| Formula | Symmetry | System | Theory | Remark | Result | experiment |
|---|---|---|---|---|---|---|
| Ca2LaAg2Ge2 | R-3m | (11-20) surface, 9.1 Å film | r2SCAN+SOC | - | E_vac − E_F 3.1 eV | - |
| CaPdMnGe2 | I-4m2 | (100) surface, 6.2 Å film | DFT-PBEsol | - | γ_surf 1.3 J/m2 | - |
| Ga6Pt4Ca | P-6m2 | Al_Ga defect (5-fold site), substitution level 1/18 | DFT-HSE06 | - | DOS within ~0.4 eV of E_F 0.308 states/eV per atom | - |
| ScMgS2 | R-3m | (11-20) facet, 9.0-Å-thick slab | WC | - | DOS within ~0.2 eV of E_F 0.555 states/eV per atom | - |
| Cu2LaMg6 | P4/mmm | Mn_Cu defect, 25% Mn-doped | r2SCAN+rVV10 | - | net spin magnetization integrated over the cell 3.64 μB; highest spin moment of any atom 4.020 μB | - |
| VZrGe | I4/mmm | - | mBEEF | doubtful: it includes the strain energy of another functional's geometry | ΔH_f -0.7 eV/atom | - |
| Te4BiAs3Cl4 | Cm | - | PET-MAD-S 1.6+D3(BJ) (machine-learned potential) | - | bulk modulus B 26 GPa | - |
| GaTi2N | R3m | (11-20) facet, 5.9-Å-thick slab | DFT-r2SCAN | - | mean distance to the closest neighbouring atom 2.144 Å; slab thickness between the outermost nuclei 4.408 Å; minimum distance between any two atoms 1.915 Å | - |
| AgCrTi2 | P4/mmm | (110) facet, 6.4-Å-thick slab | DFT-PBEsol | - | γ_surf 2.1 J/m2 | - |
| Ga3In5Te8 | I4/mmm | In_Te^× defect (next to 1 Ga and 5 In), 32-site supercell, all Δμ = 0 relative to the elemental phases | OFR2 | doubtful: it includes the strain energy of another functional's geometry | defect formation energy 0.9 eV | - |
| Mn3Ge2 | R-3m | - | DFT-r2SCAN | doubtful | bulk modulus B 117 GPa | - |
| La2RuPt3As4 | P-4m2 | neutral As vacancy (site 2 of 3), 30-atom cell | DFT-HSE06 | - | DOS within ~0.4 eV of E_F 0.406 states/eV per atom | - |
| CuNiCo6Al4 | I4/mmm | - | DFT (LDA) | doubtful: it includes the strain energy of another functional's geometry | energy of mixing ΔE_mix (reference states: CuCo3Al2 and NiCo3Al2, both in space group P4/mmm) 1.617 meV atom⁻¹ | - |
| Cu2Y2Mg | P4/mbm | Mg_Y^× defect, 30-site supercell, all Δμ = 0 relative to the elemental phases | DFT-PBEsol | - | defect formation energy 0.6 eV | - |
| Ga2Ru2Sc | P4/mbm | Sc_Ga^× defect, simulation box of 30 atoms | DFT-r2SCAN | - | DOS within ~0.4 eV of E_F 0.409 states/eV per atom | - |
| YRuPdSi2 | I-4m2 | neutral H interstitial, 25-atom cell, from the pure elements | DFT-HSE06 | doubtful: it includes the strain energy of another functional's geometry | defect formation energy 0.2 eV | - |
| Pd6TaTe | P4/mmm | - | r2SCAN+SOC | - | DOS within ~0.4 eV of E_F 0.475 states/eV per atom | - |
| Ga2SeS | P2/m | - | GW (G₀W₀@PBEsol) | - | computed direct band gap 2.174 eV | - |
| Cu2LuO4 | I4_1/a | - | DFT-r2SCAN | doubtful: the cell may not be fully relaxed | DOS within ~0.4 eV of E_F 0.242 states/eV per atom; spin polarisation near the Fermi level 89.78 %; highest spin moment of any atom 0.376 μB | - |
| Tl2PdNaF6 | I4/mmm | - | PET-MAD-S 1.6 (machine-learned potential) | - | wavenumber of the lowest-lying optical phonon at the Brillouin zone centre (negative if imaginary) 30.63 cm⁻¹ | - |
| Al2TiLa3O9 | Cmmm | V_O^× defect (site 3 of 4), 30-site supercell, all Δμ = 0 relative to the elemental phases | DFT (LDA) | doubtful: it includes the strain energy of another functional's geometry | defect formation energy 6.7 eV | - |
| CoBaSO | P2_1/m | - | DFT-PBEsol | - | highest spin moment of any atom 1.727 μB | CoBaSO (orthorhombic, BaZnSO type, Cmcm): ordered moment 3.017 μB (single crystal, for Co, 100 K, neutron Laue diffraction refinement) |
| Au2Pd | R-3m | (10-11) facet, 8.6-Å-thick slab | DFT-r2SCAN | doubtful | DOS within ~0.2 eV of E_F 0.432 states/eV per atom | - |
| PbCa3Ge2O8 | C2 | - | DFT-PBEsol | - | ΔH_f -2.3 eV/atom | - |